With B3LYP, we obtain for CsCdCl3 [R-3m] a calculated band gap of 4.77 eV. In the lab, CsCdCl3 (P63/mmc) shows an optical gap of 4.75 eV (optical absorption). Calculations on ordered Mg0.5Zn0.5Se0.25Te0.75 [Fmm2, no. 42] with HSE06@PBE yield a calculated band gap of 2.29 eV. Calculations on Ag2 Cl1 H1 [R-3m, no. 166] with SevenNet-l3i5 (machine-learned potential) yield a single-crystal elastic constant C11 of 52.61 GPa, a single-crystal elastic constant C12 of 67.22 GPa, a single-crystal elastic constant C13 of 52.99 GPa, a single-crystal elastic constant C33 of 112.5 GPa and a single-crystal elastic constant C44 of 6.38 GPa. With PBE, we obtain for zinc-blende GaAs [F-43m] (-3% biaxial strain in the (001) plane) a V/N of 23.0 Å³ per atom. In experiments on unstrained GaAs (F-43m), the volume is 22.59 Å³/atom (diffraction). With PET-OMAD-S (machine-learned potential), we obtain for calcium copper oxychloride (Ca2CuO2Cl2) [I4/mmm, no. 139] (-1.2% biaxial strain in the (001) plane) an E_strain of 2.851 meV atom⁻¹ and a mean in-plane stress σ∥ (positive = tensile) of -2.452 GPa. With LDA, we obtain for Cu3 Ni1 [R-3m, no. 166] a DOS near EF (about ±0.2 eV) of 0.514 states/eV per atom. With PBE, we obtain for Cu3 Nb1 S2 Se2 [Cmm2, no. 35] a calculated minimum direct energy gap of 1.905 eV. Calculations on ZnAl2O4 [Fd-3m] (on the lattice of ZnGa2O4) with SevenNet-0 (machine-learned potential) yield a polycrystalline longitudinal sound velocity of 7.570 km/s, a S-wave velocity of the polycrystalline material of 4.339 km/s and a Debye temperature ΘD from the average sound velocity of 649.0 K. With LDA, we obtain for Ag [Im-3m] an average vF of 14.02 10⁵ m/s. Calculations on Ba1 F1 P1 Zn1 [P4/nmm, no. 129] with PBE yield a V/N of 20.7 Å³ per atom. In experiments on it, the volume is 20.42 Å³/atom (293 K, diffraction). With PBE0@PBE, we obtain for ordered InAl0.5Ga0.5O3 [R3, no. 146] (-2% biaxial strain in the (0001) plane) a calculated minimum direct energy gap of 4.423 eV. With PBE, we obtain for Co4 P8 Si1 [I41/a, no. 88] a max. atomic spin moment ms of 0.000 μ_B. Calculations on Cu2InAlSe4 [P-3m1] with GLLB-SC yield a hole effective mass (harmonic mean over directions) of 0.624 m₀. With PBE, we obtain for MgZnBr4 [Cmmm] a ΔEf of -1.17 eV/atom. With PBEsol+D3(BJ), we obtain for ordered CdS0.5Se0.5 [P-6m2, no. 187] a min. optical phonon freq. at Γ (imag. as negative) of 75.54 cm^-1. With HSE06@PBE, we obtain for pyrite-type CdS2 [Pa-3, no. 205] a calculated minimum direct energy gap of 2.252 eV. Calculations on Nb1 Ni1 Si1 [F-43m, no. 216] with r2SCAN yield a ΔEf of -0.42 eV/atom. With PBEsol, we obtain for C2 Ta1 Zr1 [P4/mmm, no. 123] (+1.6% biaxial strain in the (001) plane) a V/N of 12.1 Å³ per atom. Calculations on a sheet of ZrSnSe3Te (+1.5% biaxial strain in its plane) with PBE+SOC yield a DOS near EF (about ±0.2 eV) of 0.198 states/eV per atom. With PBE, we obtain for ordered In0.5Al0.5N [R-3m, no. 166] (remark: without LO-TO splitting) a highest phonon wavenumber at q = 0 (without LO–TO splitting) of 590 cm^-1. With Stillinger-Weber (force field), we obtain for Hg6 S5 Se1 [P3m1, no. 156] a Voigt–Reuss–Hill shear modulus of 23.18 GPa, a polycrystalline Young's modulus (Hill) of 62.20 GPa, a single-crystal elastic constant C11 of 98.23 GPa, a single-crystal elastic constant C12 of 51.55 GPa, a single-crystal elastic constant C13 of 46.58 GPa and a single-crystal elastic constant C33 of 102.7 GPa. With PBEsol, we obtain for BeZn2S2Se [P3m1] a bulk elastic modulus of 77 GPa. Calculations on Ag1 Al2 Cu1 [P2/m, no. 10] (+1.2% biaxial strain in the (001) plane) with PET-OMAD-S (machine-learned potential) (remark: without LO-TO splitting) yield a highest phonon wavenumber at q = 0 (without LO–TO splitting) of 363 cm^-1. With r2SCAN, we obtain for a two-dimensional structure of indium phosphide (InP) (remark: doubtful) a workfunction of 6.00 eV.